Calculated properties

HgAu2SiTe4 [P-4] / r2SCAN+rVV10 / volume 30.5 Å3/atom
thallium indium disulfide [R-3m], neutral missing In atom / r²SCAN / total magnetic moment change ΔM upon vacancy formation 1 Bohr magnetons
Y32ON31 [Pm-3m], no spin / r²SCAN / computed Eg 0.00 eV
Zn3Ge5Re4O6N10 [R3m] / PBEsol / formation energy -0.72 eV/atom
Ca4MnSi3 [I4/mcm] / r²SCAN / net spin moment 0.00 μB per atom
(010)-oriented Ca3GeI2 surface [C2/m], sites: 1 / the study of adsorption in the RPA (on RPBE's orbitals and r2SCAN+rVV10's structures) / RPA adsorption energy of CO -1.57 eV
(001)-oriented Cu3ScO6 surface [Cmmm] / r2SCAN+U+rVV10 / surface energy γ 1.29 J m⁻²
ordered Sn0.125Ge0.125Si0.75 [R3m] / the study of doping limits (r2SCAN, against HSE06's band edges) / n-type Fermi-level pinning position below the conduction band edge -1.15 eV
(010)-oriented Mn2Fe7Si3 surface [P-1] / RPBE (remark: on the MnFe side of (010), next to Fe and Mn) / E_ads(dissociated N2, adjacent fragments, RPBE) -1.12 eV
strontium oxide [P4/mnc] / r²SCAN / bulk elastic modulus 80 GPa; vs expt.: SrO (rock salt, Fm-3m): bulk modulus = 86.16 GPa (single crystal, 298 K, isothermal, ultrasonic pulse)
Ti3Sn2C2 [P-3m1] / r²SCAN / net spin moment 0.00 μB per atom
Mg7O6F2 [P-3m1] / HSE06 / computed minimum direct band gap 6.62 eV
zinc-blende mercury selenide / r2SCAN+rVV10 / volumetric mass density 8.00 g/cm³ / energy relative to competing phases 24 meV per atom / atomization energy per atom 1.95 eV/atom / density of states at the Fermi level 0.01 per eV per atom; vs expt.: density = 8.26 g/cm³ (tiemannite, given as specific gravity of mineral), cohesive energy = 344 kJ/mol (heats of formation)
CaReB4 [Pbam], (041) surface / r²SCAN / IP 4.17 eV
In4Sb3Te [P3m1] / r2SCAN+rVV10 / elongation of the Wulff shape 1 / 5 nm particle formation energy -0.100 eV/atom
BaYCuSe3 [Cmcm] / r²SCAN / high-frequency dielectric constant ε∞ (r2SCAN) 6.69
Tc3Pt [P6_3/mmc], slab: large / RPBE / ΔE_N* − ΔE_O* (RPBE) 0.07 eV
Rb3Mo10N15 [Amm2] / r²SCAN / shear modulus 57 GPa / elastic modulus 154 GPa
Zr21Si6C6N22 [P-3m1] / PBEsol / volumetric mass density 6.48 g/cm³ / energy relative to competing phases 31 meV per atom / density of states at the Fermi level 0.10 per eV per atom
gallium(II) sulfide [C2/m] / r²SCAN / volumetric mass density 3.67 g/cm³ / energy relative to competing phases 34 meV per atom / atomization energy per atom 3.64 eV/atom; vs expt.: GaS (P63/mmc): density = 3.86 g/cm³ (298 K)
ZnAl3GeN5 [P1] / r²SCAN / formation energy -1.09 eV/atom
Mg6OsTe35O78 [P1] / r²SCAN / volumetric mass density 5.85 g/cm³ / atomization energy per atom 3.92 eV/atom
WTeSe [P6_3mc] / G0W0 from r2SCAN (with r2SCAN's spin-orbit coupling added) / computed G0W0+SOC direct band gap 1.41 eV / computed difference between the direct and fundamental band gaps (G0W0+SOC) 0.32 eV
beta-lead(II) oxide / r²SCAN / formation energy -1.23 eV/atom; vs expt.: formation enthalpy = -218 kJ/mol (298 K, yellow form)
Ca2Hf3O8 [C2/m] / an estimate of Ce³⁺'s light (PBEsol ΔSCF and a learned potential's force constants, scaled to measurement) / est. Ce(III) 5d-to-4f transition energy in emission 3.26 eV
CsTcO2F4 [Cm] / r2SCAN+rVV10 / volumetric mass density 4.06 g/cm³ / atomization energy per atom 4.37 eV/atom
Na3SbO [Cmc2_1] / r2SCAN+rVV10 / volume 23.5 Å3/atom
(001)-oriented Cs2CaH4 surface [I4/mmm] / r2SCAN+rVV10 / IP 3.69 eV
BeCo2Al6O12 [R-3m] / r2SCAN+U / formation energy -2.97 eV/atom
ordered Sc3In0.5Ga0.5 [Fm-3m] / r²SCAN / volumetric mass density 4.25 g/cm³ / energy relative to competing phases 45 meV per atom / atomization energy per atom 4.03 eV/atom / density of states at the Fermi level 0.62 per eV per atom
Ca2PaN3 [C2/c], (10-1) surface / r²SCAN / surface energy γ 0.91 J m⁻²
KSc(CO3)2 [R-3], (0001) surface / r²SCAN (remark: may be polar) / surface energy γ 1.05 J m⁻²